MACE-MPA-0 (machine-learned potential) gives BeSnPBi (Cc, monoclinic) a cell volume per atom of 24.9 Å³ per atom.
DFT-r2SCAN predicts that ZnCd2MgS4 (P-42m, tetragonal) has a cell volume per atom of 23.1 Å³ per atom.
DFT-PBEsol gives Sn2Ti (Fddd, orthorhombic) a cell volume per atom of 21.6 Å³ per atom.
DFT-PBEsol predicts that Mo2TiHf5N8 (P2/m, monoclinic) has a cell volume per atom of 10.7 Å³ per atom.
DFT-r2SCAN predicts that Pb4SSe3 (P4/mmm, tetragonal) has a cell volume per atom of 28.8 Å³ per atom.
PET-OMat-S (machine-learned potential) gives HfTi2MoN4 (P2/m) a cell volume per atom of 10.3 Å³ per atom.
r2SCAN+rVV10 gives BaCaPb (P4/nmm) a cell volume per atom of 39.0 Å³ per atom.
DFT-PBEsol predicts that AlZr4As (P4/mcc, tetragonal) has a cell volume per atom of 19.7 Å³ per atom.
DFT-PBEsol predicts that potassium tetraiodoaurate (KAuI4) (P21/c, monoclinic) has a cell volume per atom of 38.1 Å³ per atom. When it is measured, the volume is 38.89 Å³/atom (diffraction).
r2SCAN+D3(BJ)-ATM gives GaInLa2 (Fm-3m, cubic) a cell volume per atom of 28.6 Å³ per atom.
PET-OMat-S (machine-learned potential) predicts that Sn3Pd8 (C2/m, monoclinic) has a cell volume per atom of 16.7 Å³ per atom.
DFT-HSE06 predicts that Hg2Cd4S3Te3 (Cm, monoclinic) has a cell volume per atom of 30.3 Å³ per atom.
PET-MAD-S 1.6 (machine-learned potential) predicts that Nb3AsS6 (P21/m, monoclinic) has a cell volume per atom of 18.7 Å³ per atom.
rev-vdW-DF2 predicts that GaCrSe3 (Cmc21, orthorhombic) has a cell volume per atom of 22.3 Å³ per atom. In experiments on GaCrSe3 (Pnma), the volume is 23.41 Å³/atom (diffraction).
SevenNet-0 (machine-learned potential) gives Nb4VIr5 (P4/mmm) a cell volume per atom of 15.8 Å³ per atom.
BEEF-vdW gives Mg8AuAl2 (Immm) a cell volume per atom of 21.0 Å³ per atom.